Simulation summary

DFT-PBEsol gives $\mathrm{Rb_{Cs}}$ in NaCl-type CsF (1 out of 16) a substitution energy of 0.04 eV. DFT-PBE predicts that As substituting for S in Zn2SSe (P-4m2) (1 in 8) has a lattice constant a of 3.962 Å, a length of lattice vector c of 5.595 Å, an avg. dopant–NN distance (4 neighbors) of 2.420 Å and a per-atom volume change ΔV/V$_0$ of 0.771 %. DFT-PBEsol predicts that the (101) surface of TlGaTe2 (I4/mcm) (10.5 Å film) has a nearest-neighbor distance averaged over all atoms of 2.757 Å, a film thickness measured between the outermost atomic centers of 8.936 Å and a shortest nearest-neighbor distance of 2.478 Å. PBE+D3(BJ) predicts that a neutral Se-on-Te antisite (site 3 of 4) in Ga4Te2SeS (P3m1) (48-atom cell) has a calculated HOMO-LUMO gap of 0.028 eV. DFT (LDA) predicts that a sheet of monoclinic GeAs (C2/m) (1 layer) has a calculated lowest direct bandgap of 1.523 eV. In the lab, bulk GeAs (monoclinic layered, C2/m) shows a band gap of 0.8 eV (single crystal, 77 K, scanning tunnelling spectroscopy). MACE-MPA-0 (machine-learned potential) gives MoMn (Cmmm) an E$_{form}$ of 0.09 eV atom⁻¹. DFT-PBE gives $\mathrm{Ga_{As}}^{0}$ in GaAs (I$\bar{4}$m2) (-2% biaxial (001) strain, 32-atom supercell, As-rich conditions) (remark: doubtful) a defect formation enthalpy ΔH$_f$ of 2.70 eV. GFN1-xTB (tight binding) gives $\mathrm{V_{Sn}}^{0}$ in Ge$_7$Sn (P3m1) (+3% biaxial strain in the (0001) plane, 32-atom supercell) a calculated HOMO-LUMO gap of 0.000 eV. PBE+D3(BJ) gives $\mathrm{Sb_{Si}}$ in β-Si$_3$N$_4$ (P6$_3$/m) (1 out of 12) (remark: doubtful) a total spin magnetic moment of the cell of 0.333 μB and a largest single-site spin moment (m$_{max}$) of 0.052 μB. MEAM (force field) predicts that FeCoMnNi (P4mm) has a V/N of 11.5 Å^3/atom. SevenNet-l3i5 (machine-learned potential) predicts that MnP-type PdSi(001) (12.1 Å thick) has a γ$_{surf}$ of 1.22 J/m². DFT-PBEsol gives CsKPt$_4$Se$_6$ (R3m) (remark: doubtful) a mean electronic dielectric constant ε$_∞$ of 9.801 and a long-wavelength refractive index n$_∞$ averaged over polarisation directions of 3.131. DFT (LDA) gives the (010) surface of TiPdSi2 (P21/m) (5.3 Å film) a density of states N(E) averaged over approximately E$_F$ ± 0.2 eV of 0.653 states/eV per atom. DFT-PBEsol predicts that Si3GeSn2 (Imm2) (remark: doubtful: the gap is so narrow that the bands may be crossed or inverted) has a calculated E$_g$ of 0.10 eV. PBE+D3(BJ) gives a sheet of MoSeTe (R3m) (2 layers) an orientationally averaged effective hole mass (harmonic average) of 1.312 m_0. PBE+D3(BJ) predicts that WHfS$_2$Se$_2$ (Pm) has a density of states N(E) averaged over approximately E$_F$ ± 0.4 eV of 0.541 states/eV per atom.